DFT results

Crystal & Space group & Case & Method & Remark & Result & lab value \\
\hline
TaMo₅ & C2/m, #12 & - & PBEsol & - & intrinsic resistivity at 300 K 5 μΩ·cm & - \\
In₆NP₄As & P3m1, #156 & - & rev-vdW-DF2 & - & enthalpy of formation -0.1 eV per atom & - \\
IrAgCu₂ & P4/mmm, #123 & - & r2SCAN+SOC & - & DOS within ~0.2 eV of E_F 0.762 states/eV per atom; average Fermi velocity 3.654 10⁵ m/s & - \\
MoAs2 & Pa-3 & - & PBEsol & - & cell volume per atom 20 Å3/atom & MoAs2 (C2): volume 16.77 Å³/atom (diffraction) \\
NiAs-type ScTe & P6₃/mmc, #194 & - & PBEsol & - & cell volume per atom 25 Å3/atom & - \\
AgCu2AsTe4 & I-42m & -0.8% biaxial strain in the (001) plane & PET-OMAD-S (machine-learned potential) & without LO-TO splitting & top zone-centre optical mode 198 1/cm & - \\
La2PtCuGe2 & P-6m2 & - & r2SCAN & - & density ρ 8.315 g/cm^3; average nearest-neighbour interatomic distance 2.741 Å; length of lattice vector a 4.298 Å; unit cell dimension c 8.510 Å; average distance from the Pt site to its 3 nearest neighbors 2.481 Å & - \\
ScTiPt₂ & P4/mmm, #123 & - & r2SCAN+rVV10 & - & enthalpy of formation -1.1 eV per atom & - \\
Nb₂Pt & I4/mcm, #140 & at 6 GPa & PBEsol & - & cell volume per atom 17 Å3/atom & - \\
SrAg₂P & I4̄m2, #119 & - & HSE06 & - & DOS within ~0.2 eV of E_F 0.483 states/eV per atom; average Fermi velocity 4.109 10⁵ m/s & - \\
ordered PbS₀.₇₅Te₀.₂₅ & R3m, #160 & - & LDA & - & calculated band-gap energy 1.0 eV & - \\
RbAgH2Br4 & I222 & - & MN12-SX & - & calculated band-gap energy 3.7 eV & - \\